Simulation summary

With r2SCAN+rVV10, we obtain for In3TaS4 in I-43m a total magnetic moment per atom of 0.0 μ_B/atom.

Calculations on SiNF in R-3m with r2SCAN+D4 yield a total magnetic moment per atom of 0.0 μ_B/atom.

Calculations on Mg2Pt in I4/mcm, No. 140 with r2SCAN yield a total magnetic moment per atom of 0.0 μ_B/atom.

Calculations on ZnP2H4 in I-42d, No. 122 with r2SCAN yield a total magnetic moment per atom of 0.0 μ_B/atom.

With r2SCAN, we obtain for NaLiZnS2 in P3m1, No. 156 a total magnetic moment per atom of 0.0 μ_B/atom.

Calculations on Y3CNF2 in P2/m, No. 10 with r2SCAN yield a total magnetic moment per atom of 0.0 μ_B/atom.

With r2SCAN+rVV10, we obtain for LiPtInPb in F-43m a total magnetic moment per atom of 0.0 μ_B/atom.

With r2SCAN, we obtain for GdPt3 in P63/mmc, No. 194 a total magnetic moment per atom of 0.0 μ_B/atom.

Calculations on BaSnI4 in C2/m, No. 12 with r2SCAN+rVV10 yield a total magnetic moment per atom of 0.0 μ_B/atom.

Calculations on Cs2PdF4 in I4/mmm with r2SCAN+rVV10 yield a total magnetic moment per atom of 0.0 μ_B/atom.

With PBE, we obtain for LaThTc4 in P-3m1, No. 164 a total magnetic moment per atom of 0.0 μ_B/atom.

Calculations on wurtzite ZnO in P63mc with PBE0 yield a total magnetic moment per atom of 0.0 μ_B/atom. As measured, ZnO (P63mc) has a saturation moment per atom of 0.0045 μB (298 K, defect-induced magnetism, 480 nm thick film, maximum versus thickness; bulk is diamagnetic, SQUID magnetometry).

With r2SCAN, we obtain for Ir3Te2Se6 in R-3 a total magnetic moment per atom of 0.0 μ_B/atom.

With r2SCAN+rVV10, we obtain for KZnSb in P-6m2, No. 187 a total magnetic moment per atom of 0.0 μ_B/atom.

Calculations on NaAu2 in Fd-3m, No. 227 with r2SCAN yield a total magnetic moment per atom of 0.0 μ_B/atom.

With r2SCAN, we obtain for V2Si2O9 in P-3m1, No. 164 a total magnetic moment per atom of 0.0 μ_B/atom.

Calculations on CsGaF4 in Pmmn with PBEsol yield a total magnetic moment per atom of 0.0 μ_B/atom.

With r2SCAN, we obtain for TmNi4Au in F-43m, No. 216 (remark: 4f moments left out; the magnetic order is undecided) a total magnetic moment per atom of 0.2 μ_B/atom.

Calculations on wadsleyite (dimagnesium silicate) with r2SCAN yield a total magnetic moment per atom of 0.0 μ_B/atom.

Calculations on 12R-BaFeO3 with r2SCAN+U yield a total magnetic moment per atom of 0.5 μ_B/atom. In experiments on BaFeO3 (cubic perovskite, Pm-3m), the saturation moment per atom is 0.7 μB (powder, in a saturating field, magnetisation).

With r2SCAN, we obtain for CaAl4 in I4/mmm, No. 139 a total magnetic moment per atom of 0.0 μ_B/atom.

Calculations on K8Nb2O9 in P-1, No. 2 with r2SCAN yield a total magnetic moment per atom of 0.0 μ_B/atom.

Calculations on Zr5Al2C3 in R-3m with r2SCAN yield a total magnetic moment per atom of 0.0 μ_B/atom.

With r2SCAN, we obtain for Li2SrIr in R-3m, No. 166 a total magnetic moment per atom of 0.0 μ_B/atom.